Computed values

We ran GW (G0W0 from PBE) on α-GeTe [R3m] and found that its calculated smallest direct gap is 0.852 eV.
When Si [C2/m, No. 12] ((001) biaxial strain, ε_∥ = +1.6%, ε_⊥ = 0) is calculated with PBE, the calculated smallest direct gap is 0.432 eV. Measurements on unstrained Si (phase not stated) find a smallest direct gap of 3.4 eV (4.2 K, at the Γ point).
When LaAsS3 [P21/m] is calculated with PBEsol0, the calculated smallest direct gap is 2.886 eV.
When SnCdO3 [R32, No. 155] (fixed ZnSnO3 cell) is calculated with HSE06@PBE, the calculated smallest direct gap is 2.675 eV. Experiment gives unstrained SnCdO3 (Pnma) a band gap of 3.0 eV (powder).